First-principles data

TiSi2 (P6422) | PET-OMat-S (machine-learned potential) | volume 14 Å^3/atom [lab value: TiSi2 (Fddd): volume = 14.14 Å³/atom (diffraction)]
trigonal PdAg2CuIn2 (No. 156) | SevenNet-0 (machine-learned potential) | volume 18 Å^3/atom
beta-mercury sulfide (No. 216), +1.2% uniaxial strain along [110] | r²SCAN | volume 26 Å^3/atom [lab value: unstrained HgS (F-43m): volume = 25.05 Å³/atom (diffraction)]
tetragonal MgIn2Se4 (magnesium indium selenide) (No. 111) | B3LYP | volume 30 Å^3/atom
Ni2Cu (P-3m1), -0.75% biaxial strain in the (0001) plane | PBEsol | volume 11 Å^3/atom
cubic NbRuFeIn (No. 216) | HSE12s | volume 15 Å^3/atom
kesterite CZTSe | PET-OMat-S+D3(BJ) (machine-learned potential) | volume 23 Å^3/atom [lab value: Cu2ZnSnSe4 (I-42m): volume = 22.93 Å³/atom (diffraction)]
cubic FeCo7 (No. 225), -1% biaxial strain in the (001) plane | MEAM (force field) | volume 11 Å^3/atom